Simulation summary

K4Ag3AuZr2S8 (C2) by PBE0-1/3 => computed minimum direct band gap 3.890 eV
Mg3ZnAl2P2N8 (P1) by DFT-PBEsol => computed minimum direct band gap 3.083 eV
BiNbO4 (Cmc21) by r2SCAN+rVV10 => computed minimum direct band gap 3.189 eV; vs experiment: BiNbO4 (P-1): optical gap = 3.36 eV (at an unstated temperature, by diffuse reflectance, on a polycrystal)
Sr2GeS4 (P21/m) by B3LYP => computed minimum direct band gap 3.895 eV
SbGa3Se4Te2 (Cm), -0.8% uniaxial strain along [100] by GW (G0W0@PBEsol) => computed minimum direct band gap 1.824 eV
spinel CdGa2O4 (Fd-3m), at 4 GPa by DFT-HSE06 => computed minimum direct band gap 3.647 eV, VRH shear modulus G 60.99 GPa, Young's modulus (Voigt–Reuss–Hill average) 165.8 GPa, elastic stiffness constant C11 238.4 GPa, elastic stiffness constant C12 174.7 GPa, elastic stiffness constant C44 94.09 GPa; vs experiment: CdGa2O4 (Fd-3m) at ambient pressure: band gap = 3.5 eV (powder, diffuse reflectance)
CdScSbS (R3m), cell parameters taken from CdInSbS by DFT-PBEsol => computed minimum direct band gap 0.384 eV
4H-SnS2 by DD-RSH-CAM => computed minimum direct band gap 2.651 eV, median of the optical transition energies 6.714 eV; vs experiment: SnS2 (CdI2 type (C6), P-3m1): smallest direct gap = 2.88 eV (direct transition, optical absorption)